Simulation summary

Within DFT-LDA, PdPtH₆ in R3̄, rhombohedral (+1.6% (101̄0) biaxial strain, out-of-plane dimension fixed) is found to have a D(E) averaged from about 0.2 eV below to about 0.2 eV above EF of 0.131 states/eV per atom, a strain energy of 1.430 meV/atom and a mean in-plane stress σ∥ (positive = tensile) of 1.777 GPa. HgAlSbTe in R3m, rhombohedral was studied in DFT (r2SCAN), where its average electron effective mass equals 0.05 mₑ. HfTi₂Hg₃ in P4/mmm, tetragonal was studied in hybrid DFT (HSE06) (remark: without LO-TO splitting), where its highest-frequency Γ mode without LO–TO splitting equals 200 cm⁻¹. Within DFT (r2SCAN), MgCo5 in P-62m (remark: doubtful: it relaxed to a cell whose proportions differ from the given one's by over 8%) is found to have a lowest ω_opt(Γ) (< 0 if imaginary) of -228.9 cm⁻¹. Within WC, Mg₂Ge₄TeS₂Se₃ in Cm, monoclinic (remark: doubtful: it includes the strain energy of another functional's geometry) is found to have an energy of mixing ΔE_mix (reference states: Mg₂Ge₄S₃Se₃ and Mg₂Ge₄Te₃Se₃, both in space group Cm) of 7.103 meV/atom. Within DFT (r2SCAN), carborundum (SiC) in Imm2, orthorhombic (+0.75% (010) biaxial strain) is found to have a V/N of 11.0 Å³ per atom. In experiments on unstrained SiC (24-layer polytype, R3m), the volume is 10.37 Å³/atom (diffraction). Within mBEEF, K₃PSe₃S in Cm, monoclinic is found to have an E_f of -1.02 eV/atom. Within rVV10, Zr₄S₂Se₅Te in P3m1, trigonal is found to have a K0 of 35 GPa. Within DFT (r2SCAN), Cd3ZnO4 in Pm (+3.6% shear strain between [001] and [010]) is found to have a lowest ω_opt(Γ) (< 0 if imaginary) of 46.87 cm⁻¹. Within PET-OMat-S (machine-learned potential), TaNi₂B₄ in Immm, orthorhombic (remark: without LO-TO splitting) is found to have a highest-frequency Γ mode without LO–TO splitting of 854 cm⁻¹. Ga₃AlN₃Sb in Cm, monoclinic was studied in DFT (r2SCAN), where its lowest ω_opt(Γ) (< 0 if imaginary) equals 115.5 cm⁻¹. Within DFT (PBEsol), TaV₂ in I4/mmm, tetragonal (at the lattice parameters of ZrV₂) is found to have a D(E) averaged from about 0.2 eV below to about 0.2 eV above EF of 1.617 states/eV per atom, an average Fermi velocity of 3.229 10⁵ m/s, an unscreened plasma energy averaged over polarisation directions of 5.641 eV, an unscreened plasma energy in the basal plane of 6.173 eV, an intraband plasma frequency ωp (E ∥ c) of 4.388 eV and a product of resistivity and electron mean free path, averaged over directions of 5.813 10⁻¹⁶ Ω m². Within HSEsol, RbLiHgF₆ in P312, trigonal (remark: without LO-TO splitting) is found to have a highest-frequency Γ mode without LO–TO splitting of 485 cm⁻¹. tantalum diantimonide (TaSb₂) in P4/nmm, tetragonal was studied in DFT-LDA, where its D(E) averaged from about 0.2 eV below to about 0.2 eV above EF equals 0.577 states/eV per atom. ScBr₂I in Cmcm, orthorhombic was studied in DFT (r2SCAN), where its calculated E_gap equals 1.79 eV. Within DFT (PBEsol), lithium aluminum disulfide (LiAlS₂) in P3̄m1, trigonal is found to have a directionally averaged hole effective mass (harmonic mean) of 0.638 mₑ, an isotropic shear modulus μ (Hill approximation) of 43.22 GPa, a Hill-averaged Young's modulus of 106.3 GPa, an elastic stiffness coefficient c11 of 161.9 GPa and an elastic stiffness coefficient c12 of 49.94 GPa.